Computed values

MACE-MPA-0 (machine-learned potential) run on SnGe₃Si₂N₈ (Pm), -0.75% [100] uniaxial strain finished: mean atomic volume = 12.6 Å^3/atom
DFT (PBEsol) run on Zr₂NiZnGe₂ (Immm) finished: mean atomic volume = 16.0 Å^3/atom
DFT (PBEsol) run on PtMn (P4/mmm) (remark: not the ground state) finished: mean atomic volume = 14.5 Å^3/atom [observed: volume 14.66 Å³/atom (diffraction)]
DFT (PBEsol) run on CdSiAs2 (Aem2) finished: mean atomic volume = 24.0 Å^3/atom
DFT (LDA) run on Sn₄S₅Se₃ (P3m1), biaxially strained by +3% in the (0001) plane finished: mean atomic volume = 23.4 Å^3/atom
DFT (PBEsol) run on lithium yttrium bromide (Fm-3m) finished: mean atomic volume = 30.2 Å^3/atom
rev-vdW-DF2 run on NbWS₂Se₂ (P3m1) finished: mean atomic volume = 19.9 Å^3/atom
GFN1-xTB (tight binding) run on corundum-type gallium(III) oxide, biaxially strained by +1.6% in the (0001) plane finished: mean atomic volume = 10.6 Å^3/atom [observed: unstrained Ga2O3 (C2/m): volume 10.44 Å³/atom (273 K, diffraction)]
DFT (PBEsol) run on Sr2HfTiO6 (P4/mmm), -2% biaxial strain in the (001) plane finished: mean atomic volume = 12.4 Å^3/atom
DFT (PBE) run on α-titanium (P6₃/mmc) finished: mean atomic volume = 17.3 Å^3/atom [observed: volume 17.64 Å³/atom (diffraction)]
DFT (PBE) run on InGa₂As₃ (P3m1), at 1.5 GPa finished: mean atomic volume = 25.6 Å^3/atom
PET-OMat-S+D3(BJ) (machine-learned potential) run on HZO (P2₁/m), biaxially strained by -0.8% in the (001) plane finished: mean atomic volume = 11.1 Å^3/atom
DFT (PBEsol) run on rhombohedral bismuth (R-3m) finished: mean atomic volume = 34.4 Å^3/atom [observed: volume 35.38 Å³/atom (diffraction)]
PBE+D3(BJ) run on TiPtSe₄ (P-3m1) finished: mean atomic volume = 20.7 Å^3/atom
PBE+D3(BJ) run on ZrSSe (P3m1) finished: mean atomic volume = 22.9 Å^3/atom
MACE-MPA-0 (machine-learned potential) run on CaLa₂TiO₆ (R-3) finished: mean atomic volume = 13.9 Å^3/atom